Computed values

Formula & Space group & System & Functional & Remark & Maximum zone-center phonon frequency (no LO-TO splitting) [cm^-1] & experimental value \\
\hline
LuScNb2O8 & I-4m2, No. 119 & on the lattice of LuScV2O8 & hybrid DFT (HSE06) & without LO-TO splitting & 1039 & - \\
Fe2Pd4CuPt & Cmmm, No. 65 & at 8 GPa & DFT (PBEsol) & without LO-TO splitting & 271 & - \\
RbYSTe & R3m, No. 160 & on the lattice of CsYSTe & DFT (r2SCAN) & without LO-TO splitting & 230 & - \\
Ca2SeF2 & I4/mmm & - & DFT (r2SCAN) & without LO-TO splitting & 368 & - \\
Cu4TiSe4 & I-42m, No. 121 & - & DFT (PBEsol) & without LO-TO splitting & 333 & - \\
NbPt & Pmma & +1.6% uniaxial strain along [001] & SevenNet-0 (machine-learned potential) & without LO-TO splitting & 185 & - \\
CuAu-type CuInSe2 & - & +1.5% biaxial strain in the (001) plane & DFT (PBEsol) & without LO-TO splitting & 201 & unstrained CuInSe2 (I-42d): highest zone-centre phonon = 212 cm⁻¹ (unpolarised far-infrared reflectivity) \\
Cd5HgS4Se2 & P3m1, No. 156 & - & DFT (PBEsol) & without LO-TO splitting & 290 & - \\
Ag2CdO4 & I41/a, No. 88 & - & DFT (PBEsol) & without LO-TO splitting & 611 & - \\
NiAs-type TiSe & P63/mmc & -1% biaxial strain in the (11-20) plane & DFT (PBEsol) & without LO-TO splitting & 282 & - \\
TiMnNiAl & F-43m & - & PET-OMat-S (machine-learned potential) & without LO-TO splitting & 334 & - \\
LaYAuGe & Amm2, No. 38 & - & hybrid DFT (HSE06) & without LO-TO splitting & 166 & - \\
WCl6 & R-3, No. 148 & at 8 GPa & rVV10 & without LO-TO splitting & 423 & WCl6 (R-3) at ambient pressure: highest zone-centre phonon = 409 cm⁻¹ (powder, 295 K, FT-Raman) \\
PtTe5 & Cmmm, No. 65 & at 4.5 GPa & r2SCAN+rVV10 & without LO-TO splitting & 168 & - \\
ordered MgS0.5Se0.5 & R-3m, No. 166 & - & DFT (PBEsol) & without LO-TO splitting & 346 & - \\
YRh2Sn & I4/mmm, No. 139 & +4.5% shear strain between [110] and [001] & hybrid DFT (HSE06) & without LO-TO splitting & 215 & - \\
BaSe3 & C2/m & - & DFT-LDA & without LO-TO splitting & 171 & - \\
Rb2Ba2BiSb & P-4m2, No. 115 & on the lattice of K2Ba2BiSb & PET-MAD-S 1.6 (machine-learned potential) & without LO-TO splitting & 124 & - \\
CdRhF6 & R-3, No. 148 & - & SevenNet-l3i5 (machine-learned potential) & without LO-TO splitting & 554 & - \\
PbSn & R-3m, No. 166 & -2% uniaxial strain along [1-100] & DFT (r2SCAN) & without LO-TO splitting & 163 & - \\
KAlS2 & R-3m & - & DFT (r2SCAN) & without LO-TO splitting & 426 & - \\
In2S3 & C2/m & - & rVV10 & without LO-TO splitting & 340 & In2S3 (tetragonal defect spinel, I41/amd): highest zone-centre phonon = 367 cm⁻¹ (Raman scattering) \\
HfMo2Si2C5 & P3m1, No. 156 & on the lattice of TiMo2Si2C5 & DFT (PBEsol) & without LO-TO splitting & 828 & - \\
1T-PtS2 & - & -1.5% biaxial strain in the (10-10) plane & HSE06+D3 & without LO-TO splitting & 356 & PtS2 (P-3m1): highest zone-centre phonon = 343 cm⁻¹ (film, Raman) \\
Ta2AuAl & P4/mmm & - & PET-OMat-S (machine-learned potential) & without LO-TO splitting & 329 & - \\
B4P2BiSb & P-4m2, No. 115 & - & PET-OMAD-S (machine-learned potential) & without LO-TO splitting & 682 & - \\
CaIr2SiGe & I4mm & +2% biaxial strain in the (100) plane & PET-OMat-S (machine-learned potential) & without LO-TO splitting & 367 & - \\
RbPtO6Cl & P312, No. 149 & +1% uniaxial strain along [0001] & DFT (PBEsol) & without LO-TO splitting & 727 & - \\
Fr2NaInF6 & Fm-3m, No. 225 & - & PET-MAD-S 1.6 (machine-learned potential) & without LO-TO splitting & 415 & - \\
TiNbC2 & R3m & - & DFT (r2SCAN) & without LO-TO splitting & 711 & - \\
ScNi4Pb & Cmmm, No. 65 & - & DFT (r2SCAN) & without LO-TO splitting & 327 & - \\
ZnBi2Te & R3m, No. 160 & - & rev-vdW-DF2 & without LO-TO splitting & 172 & - \\